Simulation summary

## orthorhombic Rb<sub>2</sub>Al<sub>2</sub>Sb<sub>3</sub> [Pbca, orthorhombic]
r²SCAN+rVV10 results
bulk modulus B: 23 GPa

## PbCu3S4 [I-42m], (112) surface
r²SCAN results
r²SCAN adsorption energy of O: 1.61 eV
r2SCAN E<sub>ad</sub>(OH): 0.60 eV
E<sub>ads</sub>(O) − E<sub>ads</sub>(OH) (r²SCAN): 1.02 eV

## zircon-type LuPO4 [I41/amd]
HSE results
E<sub>form</sub>: -3.14 eV per atom
measured: formation enthalpy -1956 kJ/mol (powder, 298.15 K, oxide-melt solution calorimetry)

## tetragonal La<sub>4</sub>InSb<sub>2</sub> [I-42d, tetragonal], (103) slab
r²SCAN+rVV10 results
E<sub>surf</sub>: 1.01 J m⁻²

## Fe7Co [Im-3m]
r²SCAN results
cell volume per atom: 11.5 Å^3/atom

## tetragonal WCd<sub>7</sub>Zn<sub>8</sub>Si<sub>16</sub>P<sub>32</sub> [I-4, tetragonal]
r²SCAN results
bulk modulus B: 89 GPa

## monoclinic Sm<sub>3</sub>OSF<sub>5</sub> [Pm, monoclinic]
r²SCAN results
remark: 4f moments left out
magnetic moment per atom: 0.00 μB per atom

## tetragonal Zr<sub>4</sub>PtGa [I422, tetragonal], (103) slab
r²SCAN results
E<sub>surf</sub>: 1.87 J m⁻²